Calculated properties

- FeIr3 (Pm-3m), +2.25% biaxial strain in the (111) plane, other dimensions held: DFT-PBEsol mean distance to the nearest neighbour 2.685 Å, shortest distance from Fe to its first shell of neighbours 2.685 Å, longest distance from Fe to its first shell of neighbours 2.725 Å
- MgZn2O3 (P-3m1), +1.6% biaxial strain in the (0001) plane: DFT-HSE06 calculated smallest direct gap 3.234 eV, energy relative to the unstrained cell 5.326 meV/atom, mean in-plane stress, positive in tension 5.641 GPa; vs observed: MgZn2O3 (alloy, P63mc): band gap 3.99 eV (film, optical transmission)
- ZnSnCl6 (R-3): DFT-PBEsol volume 23 Å³ per atom
- W3Pb (Pm-3n): mBEEF density of states within about 0.2 eV of the Fermi level 0.538 states/eV per atom